rVV10 predicts that Pb4SSeTe2 (R3m) (+1% biaxial strain in the (0001) plane) has a computed Eg (direct) of 0.380 eV. HSE predicts that tetragonal lanthanum copper oxysulfide (LaCuOS) (No. 129) (+2% biaxial strain in (001), no Poisson relaxation) has a computed Eg (direct) of 2.913 eV. When unstrained LaCuOS (tetragonal, P4/nmm) is measured, the band gap is 3.14 eV (direct). HSE predicts that orthorhombic PbSrAsI (No. 25) (at 1 GPa) has a computed Eg (direct) of 1.631 eV. WC+SOC predicts that hexagonal cadmium(II) telluride has a computed Eg (direct) of 0.208 eV. Experiment gives CdTe (P63mc) a band gap of 1.47 eV (film, UV-Vis absorption). HSE06@PBE gives an isolated sheet of Pb5CdO6 (uniaxially strained in-plane by +0.5%, normal to a shortest lattice vector) a computed Eg (direct) of 3.277 eV. HSE gives orthorhombic Ti3HfO8 (No. 65) a computed Eg (direct) of 3.592 eV. GLLB-SC predicts that Ba2ZrPbO6 (P4/mmm) has a computed Eg (direct) of 2.077 eV. HSE gives rhombohedral Zn4MgO5 (No. 160) a computed Eg (direct) of 2.708 eV. In experiments on Zn0.8Mg0.2O (alloy, Fm-3m), the smallest direct gap is 4.73 eV (film, abstract says band gap).